DFT results

| formula | space group | system | method | volume [Å³/atom] | experiment |
|---|---|---|---|---|---|
| epsilon-Ni3N | - | +2% biaxial strain in the (0001) plane | PBE | 10.1 | - |
| Pb2MgSe2Te | P-3m1, No. 164 | +2.4% uniaxial strain along [0001] | PBE | 28.7 | - |
| GeSiN2O | Cm, No. 8 | +3% uniaxial strain along [010] | PBE | 13.4 | - |
| W2CoAl5 | P4/mmm, No. 123 | - | AM05 | 14.2 | - |
| vacancy-ordered double perovskite Cs2SnCl6 | Fm-3m | at 2 GPa | PBEsol | 27.4 | Cs2SnCl6 (Fm-3m) at ambient pressure: volume 30.77 Å³/atom (diffraction) |
| PbHf2SiO8 | P2, No. 3 | - | PBEsol | 11.3 | - |
| PtPdGe | P-62m, No. 189 | - | MS2 | 15.0 | - |
| Ga7P4As2Sb | R3m, No. 160 | +1.5% uniaxial strain along [0001] | PBE | 23.1 | - |
| CuNi2O4 | Fd-3m, No. 227 | - | CHGNet 0.3.0 (machine-learned potential) | 10.0 | - |
| Ca2Cu3O5 | Immm, No. 71 | - | CHGNet 0.3.0 (machine-learned potential) | 11.6 | - |
| Hf3Ti2N5 | R-3m | +1% uniaxial strain along [0001] | PET-OMAD-S (machine-learned potential) | 10.6 | - |
| beta-Nb3Br8 | - | +1% biaxial strain in the (0001) plane | PBE+D3(BJ) | 25.6 | unstrained Nb3Br8 (R-3m): volume 25.64 Å³/atom (diffraction) |
| Cu2In5 | I4/mmm, No. 139 | at 8 GPa | PBE | 19.4 | - |
| ThAu2Al2 | P4/nmm | +1.5% biaxial strain in the (110) plane | optB86b-vdW | 20.4 | - |
| NbTi3O8 | P2/m | - | PBEsol | 10.7 | - |
| Sr2CaTi3O9 | P4/mmm, No. 123 | at 6 GPa | rigid-ion Morse (force field) | 11.5 | - |